Crystal	Symmetry	System	Functional	Remark	Result	measured
monoclinic CdGePAs	Cc, No. 9	(010) face, 8.2 Å slab	HSEsol	-	calculated bandgap 1.33 eV	-
tetragonal PtCoO4	I4_1md, No. 109	Fe-for-Co substitution, 1 out of 4	r²SCAN	doubtful	spin polarization around the Fermi energy -25.17 %; M_tot per cell 8.529 Bohr magnetons; maximum spin magnetic moment on a single atom 3.589 Bohr magnetons	-
rhombohedral ZnCaPH	R-3m, No. 166	(11-20) face, 9.9 Å slab	r²SCAN	-	ionisation energy 4.17 eV	-
triclinic BiTi4Hf2Sb	P-1, No. 2	-	PET-MAD-S 1.6 (machine-learned potential)	-	polycrystalline transverse sound velocity 2.058 km s⁻¹; Debye temperature derived from elastic moduli 253.2 K	-
MgHg2Zn2Se5	I-4m2	-	PBEsol+D3(BJ)	-	me* 0.04 m₀	-
Rb2Cs3I5	-	(100)-cut slab, t_film ≈ 8 Å, surface ∥ parent {211}_cubic, outermost Cs → K	sX-LDA	-	calculated bandgap 3.26 eV	-
YPd5Sn	P4/mmm	-	PET-OMAD-S (machine-learned potential)	-	bulk elastic modulus 135 GPa	-
orthorhombic CoHfGe	Pnma, No. 62	-	LDA	-	density of states within about 0.4 eV of the Fermi energy 0.701 states/eV per atom	-
monoclinic SnCoHf2	P2_1/m, No. 11	(010) face, 5.4 Å slab	HSEsol+SOC	-	calculated bandgap 0.00 eV	-
orthorhombic Rh3GeBi2	Cmc2_1, No. 36	-	optB88-vdW	doubtful: it includes the strain energy of another functional's geometry	formation enthalpy -0.16 eV per atom	-
tetragonal InAg5F8	I-4, No. 82	neutral Ag vacancy defect (11-fold site), 28-atom supercell	HSEsol	-	calculated E_gap (HOMO-LUMO) 1.167 eV; M_tot per cell 1 Bohr magnetons; maximum spin magnetic moment on a single atom 0.578 Bohr magnetons	-
orthorhombic RbPS3	Immm, No. 71	Sn-for-P substitution, 1 out of 8	HLE17	-	maximum spin magnetic moment on a single atom 0.152 Bohr magnetons	-
tetragonal SnAg3Ba	I4mm, No. 107	(100) face, 7.4 Å slab	GGA-PBEsol	-	density of states within about 0.2 eV of the Fermi energy 0.543 states/eV per atom	-
TaPd3	P63/mmc	-	HSE06	doubtful: it includes the strain energy of another functional's geometry	formation enthalpy -0.57 eV per atom	TaPd3 (I4/mmm): formation enthalpy -144.4 kJ/mol (direct synthesis calorimetry at 1473 K)
orthorhombic Ga3NP2	Imm2, No. 44	(010) face, 10.9 Å slab	HSE06	-	electron affinity (EA) 4.52 eV	-
orthorhombic Ag3SF2	Immm, No. 71	(010) face, 7.3 Å slab	HSE06	-	density of states within about 0.2 eV of the Fermi energy 0.204 states/eV per atom	-
orthorhombic GaBa4O	Pmn2_1, No. 31	neutral O vacancy defect, 24-atom supercell	HSEsol	-	density of states within about 0.4 eV of the Fermi energy 0.752 states/eV per atom	-
rhombohedral GaAg2Ca	R-3m, No. 166	(10-10) face, 7.8 Å slab	r²SCAN	-	surface energy 0.78 J m-2	-
trigonal Al2CuNiCo	P3m1, No. 156	Pt-for-Cu substitution, 1 out of 6	SCAN+rVV10	doubtful: it includes the strain energy of another functional's geometry	substitution energy -1.34 eV	-
monoclinic Sn2NbTe4Se2	C2/m, No. 12	-	rev-vdW-DF2	-	calculated bandgap 0.00 eV	-
orthorhombic Zn2MoHf2	Cmmm, No. 65	(100) face, 7.3 Å slab	rev-vdW-DF2	doubtful: it includes the strain energy of another functional's geometry	surface energy 2.02 J m-2	-
tetragonal W3MoNb12	I4/mmm, No. 139	-	GGA-PBEsol	-	density of states within about 0.4 eV of the Fermi energy 1.083 states/eV per atom; mixing enthalpy with respect to P4/mmm Nb3Mo and P4/mmm Nb3W -0.291 meV/atom	-
trigonal GaGeO3	P-31m, No. 162	-	GGA-PBEsol	-	c13 69.24 GPa; c33 176.1 GPa; c44 37.47 GPa; polycrystalline Poisson's ratio ν (Hill average) 0.303	-
trigonal PtSn3Te8	P-3m1, No. 164	-	SG4	-	density of states within about 0.4 eV of the Fermi energy 0.485 states/eV per atom; mixing enthalpy with respect to P-3m1 PtTe2 and P-3m1 SnTe2 -1.288 meV/atom	-
monoclinic ZnCd4Se3S2	C2, No. 5	-	HSE06	-	mixing enthalpy with respect to I-4 Cd4ZnS5 and I-4 Cd4ZnSe5 3.785 meV/atom	-
In2Hf	-	(010)-cut slab, about 14 Å thick, with tin in place of the outermost indium	GGA-PBEsol	-	electron work function 3.95 eV	-
orthorhombic triiron tetraoxide (Fe3O4)	Amm2, No. 38	Al-for-Fe substitution (site 1 of 2), 1 out of 18	r²SCAN	-	density of states within about 0.4 eV of the Fermi energy 0.252 states/eV per atom; spin polarization around the Fermi energy -13.89 %; M_tot per cell 4.943 Bohr magnetons; maximum spin magnetic moment on a single atom 3.825 Bohr magnetons	-
monoclinic CdNaSbS3	C2/c, No. 15	(001) face, 16.5 Å slab	GGA-PBEsol	-	electron affinity (EA) 3.20 eV	-
Mn3Ge2	R-3m	(10-11) surface, 4.2 Å film	PBEsol+DMFT	-	largest lasting magnetic moment of any d shell in the paramagnetic regime 1.951 Bohr magnetons; largest equal-time local magnetic moment of any d shell 2.707 Bohr magnetons; quasiparticle mass enhancement 2.753	-
Sb3Te2S	P-3m1	neutral Sb vacancy (site 2 of 3), 48-atom cell, from the pure elements	r2SCAN+D3(BJ)	doubtful	energy of formation 1.36 eV	-
PbCo2F6	P-31m	neutral F vacancy, 27-atom cell, from the pure elements	GGA-PBEsol	-	energy of formation 3.83 eV	-
rutile-type molybdenum(IV) oxide	-	(110) face, 10.4 Å slab	r²SCAN	-	avg. NN distance rNN 1.939 angstrom; film thickness measured between the outermost atomic centers 9.906 angstrom; minimum nearest-neighbour distance 1.826 angstrom	-